Computed values

DFT-PBEsol gives InHCl (I4/mmm) (at 2 GPa) (remark: doubtful: two programs disagree under PBEsol) a volume of 20.4 Å^3/atom.

PET-MAD-S 1.6 (machine-learned potential) predicts that GaAl$_{4}$P$_{2}$As$_{3}$ (I$\bar{4}$m2) has a volume of 21.9 Å^3/atom.

SevenNet-l3i5 (machine-learned potential) predicts that cubic AlN (F$\bar{4}$3m) (-1% biaxial strain in the (001) plane) has a volume of 10.6 Å^3/atom. In experiments on unstrained AlN (P63mc), the volume is 10.43 Å³/atom (diffraction).

MS-B86bl predicts that Sc$_{3}$TiRh$_{2}$ (P4mm) has a volume of 19.1 Å^3/atom.

DFT (LDA) gives AgPN$_{2}$ (I$\bar{4}$2d) (at 16 GPa) a volume of 10.0 Å^3/atom.

DFT-PBEsol predicts that KCuC2 (P4/mmm) has a volume of 22.0 Å^3/atom. In experiments on KCuC2 (P42/mmc), the volume is 22.92 Å³/atom (diffraction).

DFT-PBEsol gives CsAuCdSe$_{2}$ (Cmme) a volume of 29.9 Å^3/atom.

DFT (r2SCAN) predicts that Ti$_{2}$VC$_{2}$Si (P6$_{3}$mc) has a volume of 11.4 Å^3/atom.